DFT results

formula, symmetry, case, functional, remark, result, observed
rhombohedral ScVAs2 (scandium vanadium arsenide), "R-3m, No. 166", +0.8% (0001) biaxial strain, DFT-PBEsol, -, electronic DOS in a window of about ±0.2 eV centered on the Fermi energy 0.956 states/eV per atom; average vF 2.095 10⁵ m/s; spin polarization P close to the Fermi level 73.54 %; maximum local spin moment 1.593 μ_B; ΔE vs. the undeformed cell 1.002 meV atom⁻¹; avg. in-plane stress (+ = tension) 1.246 GPa, -
NbNiGe2Si2, F222, on the lattice of HfNiGe2Si2, DFT-PBEsol, -, electronic DOS in a window of about ±0.2 eV centered on the Fermi energy 0.629 states/eV per atom, -
rhombohedral Zr2CN, "R-3m, No. 166", -, DFT (r2SCAN), -, electronic DOS in a window of about ±0.2 eV centered on the Fermi energy 0.240 states/eV per atom; average vF 8.524 10⁵ m/s, -
SnSTe, R3m, on the lattice of ReSTe, rev-vdW-DF2, -, electronic DOS in a window of about ±0.2 eV centered on the Fermi energy 0.451 states/eV per atom; average vF 8.560 10⁵ m/s, -
hexagonal intermetallic ZrZn3, "P6_3/mmc, No. 194", -, DFT-PBEsol, -, electronic DOS in a window of about ±0.2 eV centered on the Fermi energy 0.438 states/eV per atom, -
orthorhombic In3AlN3Sb, "Pmm2, No. 25", [100]–[001] shear strain: +1.2%, DFT-PBE, -, electronic DOS in a window of about ±0.2 eV centered on the Fermi energy 0.155 states/eV per atom, -
cubic ScSn3Si4 (scandium tin silicide), "Pm-3m, No. 221", -, DFT (LDA), -, electronic DOS in a window of about ±0.2 eV centered on the Fermi energy 0.605 states/eV per atom, -
orthorhombic ordered Ta0.25Nb0.75P, "Pmm2, No. 25", +2.4% (010) biaxial strain, PBEsol+SOC, "doubtful: the k-mesh, or the interpolation on it, may be too coarse", electronic DOS in a window of about ±0.2 eV centered on the Fermi energy 0.145 states/eV per atom, -
rhombohedral CdSnSb2 (cadmium tin antimonide), "R3m, No. 160", "(0001) in-plane biaxial strain of -4.5%, no out-of-plane cell relaxation", DFT-PBEsol, -, electronic DOS in a window of about ±0.2 eV centered on the Fermi energy 0.202 states/eV per atom; average vF 5.590 10⁵ m/s; ΔE vs. the undeformed cell 51.28 meV atom⁻¹; avg. in-plane stress (+ = tension) -5.726 GPa, -
InAuO, Cmme, -, DFT-PBEsol, -, electronic DOS in a window of about ±0.2 eV centered on the Fermi energy 0.094 states/eV per atom, -
cubic intermetallic CoAl3, "Pm-3m, No. 221", uniaxial strain ε = -2.4% along [111], SCAN, -, electronic DOS in a window of about ±0.2 eV centered on the Fermi energy 0.338 states/eV per atom, -
NiAs-type NiTe, P63/mmc, -, r2SCAN+rVV10, -, electronic DOS in a window of about ±0.2 eV centered on the Fermi energy 0.589 states/eV per atom; average vF 5.025 10⁵ m/s, -
orthorhombic intermetallic MgY2NiLi, "Cmmm, No. 65", -, optB86b-vdW, -, electronic DOS in a window of about ±0.2 eV centered on the Fermi energy 0.690 states/eV per atom, -
RhPd2, C2/m, -, DFT-PBE, -, electronic DOS in a window of about ±0.2 eV centered on the Fermi energy 2.052 states/eV per atom, -
rock-salt LaS, "Fm-3m, No. 225", -, WC, -, electronic DOS in a window of about ±0.2 eV centered on the Fermi energy 0.554 states/eV per atom; average vF 7.136 10⁵ m/s, -
monoclinic Sr2PdZnSi6 (strontium palladium zinc silicide), "Cm, No. 8", -, DFT-PBE, -, electronic DOS in a window of about ±0.2 eV centered on the Fermi energy 0.241 states/eV per atom, -
monoclinic BaMgBi2Sb2 (barium magnesium bismuth antimonide), "Cm, No. 8", -, DFT-PBE, -, electronic DOS in a window of about ±0.2 eV centered on the Fermi energy 0.420 states/eV per atom, -
orthorhombic ordered Ta0.4Nb0.6N, "Immm, No. 71", -, DFT (r2SCAN), doubtful, electronic DOS in a window of about ±0.2 eV centered on the Fermi energy 0.315 states/eV per atom, -
tetragonal intermetallic RhAl3, "P4/mmm, No. 123", -, DFT (r2SCAN), -, electronic DOS in a window of about ±0.2 eV centered on the Fermi energy 0.373 states/eV per atom; average vF 7.495 10⁵ m/s, -
rhombohedral Tl4C3 (thallium carbide), "R-3m, No. 166", -, PW91, -, electronic DOS in a window of about ±0.2 eV centered on the Fermi energy 0.172 states/eV per atom, -
Ti4CN3, R-3m, -1.5% biaxial strain in the (0001) plane, DFT-PBE, -, electronic DOS in a window of about ±0.2 eV centered on the Fermi energy 0.364 states/eV per atom; ΔE vs. the undeformed cell 8.147 meV atom⁻¹; avg. in-plane stress (+ = tension) -8.991 GPa, -
orthorhombic Zr2CSi, "Pmc2_1, No. 26", with the lattice vectors of Ti2CSi, RPBE, -, electronic DOS in a window of about ±0.2 eV centered on the Fermi energy 0.151 states/eV per atom, -
Ag2Cu3NiSn2, Amm2, "+2% biaxial strain in the (001) plane, other dimensions held", DFT-PBE, -, electronic DOS in a window of about ±0.2 eV centered on the Fermi energy 0.419 states/eV per atom, -
1T-PtTe2, -, -, rev-vdW-DF2, -, electronic DOS in a window of about ±0.2 eV centered on the Fermi energy 0.430 states/eV per atom, -
tetragonal intermetallic RhHgPb4, "I422, No. 97", uniaxial strain ε = +1.5% along [100], DFT (r2SCAN), -, "electronic DOS in a window of about ±0.2 eV centered on the Fermi energy 0.556 states/eV per atom; ΔE vs. the undeformed cell 0.669 meV atom⁻¹; uniaxial stress (+ tensile, − compressive) 0.580 GPa", -
bct Sn, "I4/mmm, No. 139", I4/mmm symmetry prior to optimization, DFT-PBEsol, -, electronic DOS in a window of about ±0.2 eV centered on the Fermi energy 0.540 states/eV per atom; average vF 15.30 10⁵ m/s; modulus of rigidity (Hill average) 12.46 GPa; VRH-averaged elastic modulus E 34.80 GPa; energy relative to the β-Sn phase 19.79 meV atom⁻¹; ν (Hill average) 0.396, "Sn (I41/amd): Young's modulus = 55 GPa (298 K); Sn (beta (white tin), I41/amd): Poisson's ratio = 0.33; Sn (β, I41/amd): shear modulus = 18.4 GPa (293 K)"
tetragonal intermetallic Ti2PtZn, "P4/mmm, No. 123", -, DFT-PBEsol, -, electronic DOS in a window of about ±0.2 eV centered on the Fermi energy 0.976 states/eV per atom; average vF 2.944 10⁵ m/s, -
tetragonal intermetallic MnFePtCo, "P4mm, No. 99", -, DFT-PBE, -, electronic DOS in a window of about ±0.2 eV centered on the Fermi energy 0.718 states/eV per atom; average vF 3.021 10⁵ m/s; spin polarization P close to the Fermi level -56.03 %; maximum local spin moment 3.515 μ_B, -
tetragonal intermetallic Pt2Bi, "P4/nmm, No. 129", +0.5% (100) biaxial strain, DFT-PBE, -, electronic DOS in a window of about ±0.2 eV centered on the Fermi energy 0.504 states/eV per atom; ΔE vs. the undeformed cell 0.169 meV atom⁻¹; avg. in-plane stress (+ = tension) 0.224 GPa, -
tetragonal intermetallic Ti2Nb2Co5Ni, "P4/mmm, No. 123", -, DFT-PBE, -, electronic DOS in a window of about ±0.2 eV centered on the Fermi energy 1.078 states/eV per atom; spin polarization P close to the Fermi level 13.76 %; maximum local spin moment 1.141 μ_B, -
BaCoSO, Cmcm, -, DFT-PBE, -, electronic DOS in a window of about ±0.2 eV centered on the Fermi energy 0.509 states/eV per atom; spin polarization P close to the Fermi level -92.79 %; maximum local spin moment 2.211 μ_B, "ordered moment = 2.75 μB (orthorhombic, BaZnSO type, for Co, neutron powder diffraction)"
orthorhombic Ag3Sb (silver antimonide), "Pmmn, No. 59", +3% (010) biaxial strain, DFT (LDA), -, electronic DOS in a window of about ±0.2 eV centered on the Fermi energy 0.238 states/eV per atom, -